Computed values

[DFT (PBE)] YLaH2O4 (Pm), superlattice with a 1 + 1 repeat (remark: doubtful: it includes the strain energy of another functional's geometry): formation energy = -2.60 eV per atom
[r2SCAN meta-GGA] Zn4Ni2PtPd (Pmmm), superlattice with a 2 + 2 repeat: formation energy = -0.42 eV per atom
[DFT (PBEsol)] MgSeO (R3m): formation energy = -1.18 eV per atom
[DFT-LDA] SnZrBa2O6 (P4/mmm) (remark: doubtful: it includes the strain energy of another functional's geometry): formation energy = -3.12 eV per atom
[DFT (PBE)] Ni4GaGeAl2 (P4/mmm), superlattice with a 1 + 1 repeat: formation energy = -0.45 eV per atom
[DFT (PBEsol)] ε-titanium hydride: formation energy = -0.60 eV per atom; vs experiment: formation enthalpy = -144 kJ/mol (the most negative of five values that differ by 15%)
[DFT (PBEsol)] ordered Cd0.5Mg0.25Zn0.25S0.5Se0.5 (P3m1), superlattice with a 3 + 3 repeat: formation energy = -0.79 eV per atom
[DFT (PBE)] InCsCl3 (Fm-3m): formation energy = -1.51 eV per atom
[PBE+D3(BJ)] Bi2MnTe4, two-dimensional crystal: formation energy = -0.13 eV per atom
[DFT (PBEsol)] NiPdTe2Se2 (P2/m), superlattice with a 1 + 1 repeat: formation energy = -0.29 eV per atom
[DFT (PBE)] ordered Sc0.5Al0.5N (P4/mmm): formation energy = -1.39 eV per atom
[revTPSS] NaSbSe2 (Pmmn): formation energy = -0.68 eV per atom
[revTPSS] Ta4NiCo (P4/mmm), superlattice with a 1 + 1 repeat (remark: doubtful: it includes the strain energy of another functional's geometry): formation energy = 0.38 eV per atom
[WC] Ba2Sb (I4/mmm) (remark: doubtful: it includes the strain energy of another functional's geometry): formation energy = -0.89 eV per atom
[rev-vdW-DF2] ordered Ta0.5Nb0.5STe (P3m1): formation energy = -0.77 eV per atom
[DFT (PBE)] BaSrF4 (P4/mmm), 1 + 1 superlattice: formation energy = -3.87 eV per atom